According to DFT-PBEsol, WS3 (No. 14) has a formation energy of -0.35 eV/atom. At the DFT-PBEsol level, InGaBSb3 (Imm2) shows a volume of 26.5 Å³/atom. According to hybrid DFT (HSE06), PbFCl-type CaFI has a calculated band gap of 5.32 eV. According to LAK, Pb4C3Ge (P3m1) (remark: doubtful: it includes the strain energy of another functional's geometry) has a formation energy of 1.28 eV/atom. At the DFT-PBE level, Ag2CuSn (No. 6) shows a density of states within about 0.2 eV of the Fermi level of 0.272 states/eV per atom. At the DFT-PBE level, LiRuIn2 (No. 225) (+1.5% biaxial strain in the (110) plane) shows a volume of 18.0 Å³/atom. As measured, unstrained LiRuIn2 (Fm-3m) has a volume of 16.69 Å³/atom (diffraction). At the PET-OMat-S (machine-learned potential) level, WMoRu5Ir (No. 38) shows a lowest optical phonon at the zone centre (negative if imaginary) of 98.90 cm⁻¹. At the AM05 level, La2YAl3O9 (No. 164) (+1.6% uniaxial strain along [11-20], other dimensions held) shows a hole mass (harmonic mean over directions) of 0.859 m_e. According to PET-OMat-S (machine-learned potential), Rb4CrS4 (No. 215) (remark: without LO-TO splitting) has a highest zone-center phonon frequency of 371 cm-1. According to MS2, ZnO (-1.5% biaxial strain in the (0001) plane) has a calculated smallest direct gap of 0.730 eV. Experimentally, unstrained ZnO (P63mc) has a band gap of 3.4 eV (298 K). According to PW91, ZrW5N6 (No. 162) (+1% uniaxial strain along [1-100]) has a density of states within about 0.4 eV of the Fermi level of 0.437 states/eV per atom. According to DFT-PBEsol, AlGa3P4 (P-43m) (+3% biaxial strain in the (001) plane, other dimensions held) has an energy relative to the unstrained cell of 20.07 meV/atom and a mean in-plane stress, positive in tension of 5.128 GPa. At the PBE+U level, GdCoSn (No. 62) shows a net magnetic moment of 2.38 μB/atom. According to DFT-PBEsol, ordered Cd0.5Hg0.5Te (No. 156) (at 1.5 GPa) has a lattice constant a of 4.534 Å, a lattice constant c of 7.436 Å, a density of 7.126 g/cm³, a mean distance to the nearest neighbour of 2.778 Å and a mean distance from the Hg site to its 4 nearest neighbours of 2.787 Å. According to DFT-PBE, an ultrathin sheet of ordered SnS1.5Se0.5 (remark: doubtful: the cells may differ in a second way, such as a distortion that only some of them made, so their differences needn't come from the stated change) has an ionization energy of 6.49 eV. At the HSE06@PBE level, a sheet of CaPb3I8 (+1.5% biaxial strain in its plane) shows an electron affinity of 3.64 eV. According to DFT-PBEsol, Cu2CoAl (No. 156) has a resistivity times mean free path, ρλ (mean over directions) of 9.180 10⁻¹⁶ Ω m², a resistivity times mean free path, ρλ (in the basal plane) of 8.582 10⁻¹⁶ Ω m² and a resistivity times mean free path, ρλ (along c) of 10.67 10⁻¹⁶ Ω m². At the rigid-ion Morse (force field) level, ordered Ba0.5Ca0.5SnO3 (No. 44) shows a lowest optical phonon at the zone centre (negative if imaginary) of -54.18 cm⁻¹. At the MACE-MPA-0 (machine-learned potential) level, TiVSi2 (No. 25) shows a formation energy of -0.42 eV/atom. According to SevenNet-0 (machine-learned potential), YYbAl2O6 (P-3m1) has a bulk modulus of 145 GPa. At the hybrid DFT (HSE06) level, Sc7InN8 (C2/m) shows a calculated band gap of 1.51 eV. At the PBE+SOC level, L12 AgAu3 (Pm-3m) (+1.5% biaxial strain in the (001) plane, other dimensions held) shows a density of states within about 0.2 eV of the Fermi level of 0.284 states/eV per atom, a mean Fermi velocity of 9.265 10⁵ m/s, an energy relative to the unstrained cell of 6.648 meV/atom and a mean in-plane stress, positive in tension of 3.784 GPa. According to MACE-MPA-0 (machine-learned potential), MgCd2Te3 (No. 156) (-1.2% uniaxial strain along [11-20]) has an energy relative to the unstrained cell of 0.553 meV/atom and a uniaxial stress, positive in tension of -0.413 GPa. At the SevenNet-0 (machine-learned potential) level, PbCl2 (Fm-3m) shows a volume of 29.5 Å³/atom. When PbCl2 (Pnma) is measured, the volume is 25.91 Å³/atom (diffraction).